Simulation summary

Q: What does PBE0 give for Cd2EuP2 (space group P-3m1, trigonal)?
A: The cell volume per atom is 23 Å³ per atom.

Q: What does MS2 give for FeGe2 (space group I4/mcm, tetragonal)?
A: The cell volume per atom is 14 Å³ per atom.

Q: What does LDA give for chalcopyrite FeAgSe2?
A: The unit cell dimension a is 5.671 Å and the c is 10.696 Å.

Task: estimate the r2SCAN0 result for Bi2Mo2O9 (space group P21/c).
Answer: E_form -1.8 eV atom⁻¹

Task: estimate the r²SCAN result for CoB (space group Pnma, orthorhombic).
Answer: cohesive energy 5.75 eV atom⁻¹

Task: estimate the HSEsol result for rock-salt EuSe.
Answer: E_form -2.3 eV atom⁻¹
As measured, it has a formation enthalpy of -450.4 kJ/mol (298 K).

Q: What does revPBE give for FeSiO3 (space group Pbca, orthorhombic) (remark: in its own antiferromagnetic order)?
A: The net magnetization is 0.0 μB per atom.

Task: estimate the optB88-vdW result for CaGeO3 perovskite (space group Pnma, orthorhombic).
Answer: E_form -2.5 eV atom⁻¹
Measurements on CaGeO3 (triclinic, P-1) find a formation enthalpy of -1285.3 kJ/mol, or -2.6642 eV/atom (298 K).

Q: What does r2SCAN+rVV10 give for LuLiF4 (space group I41/a, tetragonal)?
A: The bulk modulus is 97 GPa.
Experiment gives LuLiF4 (I41/a) a bulk modulus of 85 GPa (scheelite, 298 K, Birch-Murnaghan fit, synchrotron powder XRD).

Q: What does r²SCAN give for chalcopyrite CdGeAs2?
A: The calculated direct band gap is 0.07 eV.
In the lab, it shows a band gap of 0.53 eV.

Q: What does MS2 give for stage-1 RbC8?
A: The cell volume per atom is 13 Å³ per atom.

Q: What does an optimally tuned hybrid with spin-orbit coupling give for ZnCaOS (space group P63mc, hexagonal) (geometry optimized with r2SCAN)?
A: The calculated electronic band gap is 4.9 eV.
Measurements on it find a band gap of 4.27 eV (powder, diffuse reflectance).